DFT results

With rVV10, we obtain for dolerophanite (copper oxysulfate) a spin magnetic moment μ_S on the copper atom of 0.52 Bohr magnetons. In the lab, it shows an ordered moment of 0.86 μB (monoclinic dolerophanite, for Cu, 1.5 K, neutron powder diffraction). Calculations on Ba2YCu3O7 in Pmmm with PBE+D3 yield a spin magnetic moment μ_S on the copper atom of 0.00 Bohr magnetons. Calculations on perovskite potassium copper fluoride in I4/mcm with optB88-vdW yield a spin magnetic moment μ_S on the copper atom of 0.59 Bohr magnetons. When it is measured, the ordered moment is 0.54 μB (tetragonal polytype, I4/mcm, for Cu). Calculations on CuV2S4 in Fd-3m with BLYP yield a spin magnetic moment μ_S on the copper atom of 0.00 Bohr magnetons and a spin magnetic moment μ_S on the vanadium atom of 1.25 Bohr magnetons. With B3LYP, we obtain for orthorhombic copper germanate a spin magnetic moment μ_S on the copper atom of 0.73 Bohr magnetons. Calculations on CuHg(SeO3)2 in P21/c with BLYP (remark: it relaxed far from the starting structure) yield a spin magnetic moment μ_S on the copper atom of 0.57 Bohr magnetons. Calculations on paramelaconite (Cu4O3) with r2SCAN0 yield a spin magnetic moment μ_S on the copper atom of 0.75 Bohr magnetons. In the lab, it shows an ordered moment of 0.46 μB (for Cu, on Cu²⁺, the only magnetic site, by neutron diffraction, on a natural single crystal). With vdW-DF2, we obtain for CuSO4·5H2O in P-1 a spin magnetic moment μ_S on the copper atom of 0.69 Bohr magnetons.